Simulation summary

HSE06@PBE gives InGaAl2O6 (indium gallium aluminum oxide) [R3, no. 146] a calculated band-gap energy of 4.61 eV.

LDA gives BaFe2PAs [I4mm, no. 107] a calculated band-gap energy of 0.00 eV.

HSE predicts that Bi2O2S [I4/mmm] (on the lattice of Bi2O2Se) has a calculated band-gap energy of 1.48 eV.

HSE06@PBE predicts that a nanosheet of Hf2ZrS3Se3 (uniaxial ε = +1% along the shortest lattice translation) has a calculated band-gap energy of 1.59 eV.

GW (G₀W₀@PBEsol) predicts that InBAl2N4 [P3m1] has a calculated band-gap energy of 2.15 eV.

LDA predicts that Bi2O2Se [I4/mmm, no. 139] has a calculated band-gap energy of 0.49 eV.

Experimentally, unstrained TaNO (C2/m) has an optical gap of 2.15 eV (roughly, at an unstated temperature). r²SCAN predicts that γ-TaNO ((001) in-plane biaxial strain of +0.8%) has a calculated band-gap energy of 2.61 eV.

rVV10 predicts that AlB2N3 [Fmm2, no. 42] (at 3 GPa) has a calculated band-gap energy of 2.61 eV.

GGA-PBE predicts that ordered PbS0.4Se0.6 [R-3m, no. 166] has a calculated band-gap energy of 0.45 eV.

GGA-PBE predicts that Si2GeSn [P-4m2] (remark: doubtful: the gap is so narrow that the bands may be crossed or inverted) has a calculated band-gap energy of 0.11 eV.

Experimentally, Sr2InTaO6 (P21/c) has a band gap of 3.84 eV (powder, diffuse reflectance). HSE06@PBE gives Sr2InTaO6 (strontium indium tantalum oxide) [I4/m, no. 87] a calculated band-gap energy of 6.06 eV.

LDA (VWN) gives ordered In0.4Al0.6As [R3m, no. 160] a calculated band-gap energy of 0.54 eV.